Computed values

compound & space group & case & theory & remark & result & measured \\
\hline
Cu2WS4 & - & sheet, +1% biaxial strain in its plane & DFT (PBEsol) & - & computed energy band gap 1.59 eV & - \\
In2GeSiO7 & Cm & +3% shear strain between [100] and [010] & HSE06@PBE & - & computed lowest direct bandgap 4.263 eV & - \\
hexagonal close-packed Ni & - & - & WC & - & electronic DOS in a window of about ±0.2 eV centered on the Fermi energy 1.975 states/eV per atom; spin polarization around the Fermi energy -82.34 %; maximum spin magnetic moment on a single atom 0.638 μB & Ni (Fm-3m): ordered moment = 0.6 μB (for Ni, reduced to saturation at 0 K) \\
Mg$_{2}$Cl$_{3}$Br & No. 187 & - & PBEsol+D3(BJ) & - & computed energy band gap 2.72 eV & - \\
hexagonal Ge$_{2}$Sb$_{2}$Te$_{5}$ & - & -2% uniaxial strain along [11-20] & optB88-vdW & - & hole conductivity effective mass (directional harmonic mean) 0.087 m0; energy difference ΔE with respect to the unstrained lattice 2.393 meV per atom; σ$_{uniaxial}$ (tensile > 0) -1.188 GPa & - \\
cubic perovskite CsCdF3 & - & +3% (111) biaxial strain, out-of-plane dimension fixed & DFT (LDA) & - & CBM effective mass 0.38 m0 & - \\
CuHgMnO4 & Cmcm & - & DFT (r2SCAN) & - & magnetization M 0.48 μB/atom & - \\
TiZrGe & No. 63 & - & DFT (PBEsol) & - & density ρ 6.559 g/cc; average nearest-neighbor distance 2.655 angstrom; lattice constant a 3.820 angstrom; unit-cell parameter b 10.03 angstrom; lattice parameter c 5.595 angstrom; average Zr-site bond length (12 nearest neighbors) 3.079 angstrom & - \\
MgCdSn$_{2}$O$_{6}$ & No. 146 & -2% biaxial strain in the (0001) plane & DFT (PBEsol) & - & CBM effective mass 0.24 m0 & - \\
Sn$_{3}$Si$_{5}$ & No. 38 & - & PBE0 & doubtful: the step to a band edge, which was taken from another method's bands, may not hold here & computed lowest direct bandgap 0.771 eV & - \\
Ba$_{2}$ZrTiO$_{6}$ & No. 123 & - & LAK & - & CBM effective mass 0.65 m0 & - \\
CoPd & No. 166 & +2% uniaxial strain along [0001], other dimensions held & DFT (PBEsol) & - & magnetization M 1.08 μB/atom & unstrained CoPd (phase not stated): saturation moment per atom = 1.16 μB \\